Calculated properties

Task: estimate the r2SCAN+rVV10 result for YBr2Cl [C2/m, #12].
Answer: E_form -2.31 eV per atom

Task: estimate the DFT (r2SCAN) result for Mg2TaN3 [C2/c].
Answer: E_form -1.32 eV per atom

Experiment gives NaMgH3 (Pnma) a formation enthalpy of -145 kJ/mol, or -0.301 eV per atom (from hydrogen's equilibrium pressures).
Q: What does DFT (r2SCAN) give for NaMgH3 [Pnma, #62]?
A: The E_form is -0.30 eV per atom.

Q: What does DFT (r2SCAN) give for ordered ZnSe0.8S0.2 [R3m, #160]?
A: The E_form is -0.87 eV per atom.

When NiP2 (C2/c) is measured, the formation enthalpy is -129.3 kJ/mol, or -0.4467 eV/atom (298 K, relative to white phosphorus).
Q: What does hybrid DFT (HSE06) give for monoclinic NiP2?
A: The E_form is -0.50 eV per atom.

Task: estimate the DFT (r2SCAN) result for BaUSi2O8 [Cmcm, #63].
Answer: E_form -3.23 eV per atom

Q: What does HSE06+D3 give for HfNiSn half-Heusler?
A: The E_form is -0.80 eV per atom.

Q: What does DFT (r2SCAN) give for Pt2SnSb3 [P21, #4]?
A: The E_form is -0.47 eV per atom.

Task: estimate the hybrid DFT (HSE06) result for ordered InSb0.75P0.25 [P-43m, #215].
Answer: E_form -0.22 eV per atom

Task: estimate the DFT (r2SCAN) result for Ba3SnRuO7 [Cmcm, #63].
Answer: E_form -2.35 eV per atom

Task: estimate the DFT (r2SCAN) result for Pd6Te [R-3m].
Answer: E_form -0.14 eV per atom

Q: What does DFT (r2SCAN) give for Th3PbC2 [P63/mmc]?
A: The E_form is -0.50 eV per atom.

Task: estimate the DFT (LDA) result for ScAuGe [P63mc, #186].
Answer: E_form -0.83 eV per atom

Q: What does DFT (r2SCAN) give for Ag2HgSnTeSe3 [Cm, #8]?
A: The E_form is -0.26 eV per atom.

Task: estimate the DFT (PBEsol) result for Nb3Mn3C [Fd-3m, #227].
Answer: E_form -0.29 eV per atom

Q: What does DFT (r2SCAN) give for Ti4PdCu [P4/mmm, #123]?
A: The E_form is -0.28 eV per atom.

Q: What does DFT (r2SCAN) give for Ba2LuBiO6 [R-3, #148]?
A: The E_form is -2.68 eV per atom.

Task: estimate the DFT (r2SCAN) result for Co3GaSn2 [P6/mmm, #191].
Answer: E_form 0.01 eV per atom

Task: estimate the r2SCAN+U result for o-YbMnO3.
Answer: E_form -2.82 eV per atom

Q: What does DFT (r2SCAN) give for SiTeS [C2/m, #12]?
A: The E_form is -0.40 eV per atom.

Q: What does DFT (r2SCAN) give for MgNi3Ga2 [P63/mmc, #194]?
A: The E_form is -0.36 eV per atom.

Task: estimate the DFT (r2SCAN) result for Mg3WN4 [Pmn21, #31].
Answer: E_form -1.08 eV per atom

Task: estimate the hybrid DFT (HSE06) result for B20 RuGe [P213, #198].
Answer: E_form -0.46 eV per atom

Q: What does r2SCAN+rVV10 give for stibioclaudetite (SbAsO3)?
A: The E_form is -1.39 eV per atom.

Q: What does hybrid DFT (HSE06) give for Rb2VO3 [Cmcm, #63]?
A: The E_form is -2.20 eV per atom.

Q: What does DFT (r2SCAN) give for Fe2Ni3 [I4/mmm, #139]?
A: The E_form is -0.08 eV per atom.

Task: estimate the r2SCAN+rVV10 result for chalcopyrite CuAlS2.
Answer: E_form -0.97 eV per atom

Task: estimate the DFT (r2SCAN) result for NdMnSi [P4/nmm, #129].
Answer: E_form -0.61 eV per atom

Experimentally, HfCo (Pm-3m) has a formation enthalpy of -85.6 kJ/mol (298 K, direct synthesis calorimetry).
Q: What does DFT (r2SCAN) give for B2 HfCo [Pm-3m]?
A: The E_form is -0.41 eV per atom.

Q: What does r2SCANh give for wurtzite-derived Mg2PN3?
A: The E_form is -1.14 eV per atom.

Q: What does DFT (r2SCAN) give for NbAu [Cmme]?
A: The E_form is -0.14 eV per atom.

In the lab, AgCd3 (P63/mmc) shows a formation enthalpy of -20.6 kJ/mol (298 K).
Task: estimate the DFT (r2SCAN) result for AgCd3 [P-6m2].
Answer: E_form -0.03 eV per atom